With B3LYP, we obtain for orthorhombic Li2Ti3Pd2AuInAl2 [Imm2] a volume per atom of 16.4 Å3/atom. With GGA-PBEsol, we obtain for orthorhombic YCu2 [Imma] a volume per atom of 17.1 Å3/atom. Experimentally, YCu2 (Imma) has a volume of 18.07 Å³/atom (diffraction). With r2SCAN meta-GGA, we obtain for tetragonal Cs4Rb2O [I4/mmm] a volume per atom of 72.8 Å3/atom. Calculations on K7Pd6(Se2)3(BF4)Se6 [R3m] with r2SCAN meta-GGA yield a volume per atom of 24.4 Å3/atom.